Simulation summary

C6Cr3Ti2W (space group C2/m, no. 12) (-4.5% [010] uniaxial strain) was studied in BEEF-vdW (remark: doubtful), where its atomic volume equals 9 Å³ per atom.

Within DFT-PBEsol, C2CrMo2N4Nb3 (space group Cm, no. 8) is found to have an atomic volume of 10 Å³ per atom.

Within r2SCAN+D3(BJ), C7H7IN2O (space group P-1, no. 2) (at a pressure of 2 GPa) is found to have an atomic volume of 10 Å³ per atom.

Tl2CdTiS4 (space group I-42m) was studied in DFT-r2SCAN, where its atomic volume equals 25 Å³ per atom.

TiO2(B) (space group C2/m) was studied in DFT-PBEsol, where its atomic volume equals 12 Å³ per atom. In the lab, TiO2 (P42/mnm) shows a volume of 10.39 Å³/atom (300 K, diffraction).

Within MACE-MPA-0 (machine-learned potential), CrCu2NZn (space group P4/mmm, no. 123) (-3% isotropic strain within the (001) plane) is found to have an atomic volume of 11 Å³ per atom.

Within DFT-HSE06, IrMg3Ta4 (space group Pmmm, no. 47) is found to have an atomic volume of 17 Å³ per atom.

Cd2LuPt (space group Cmcm, no. 63) was studied in DFT-PBEsol, where its atomic volume equals 21 Å³ per atom.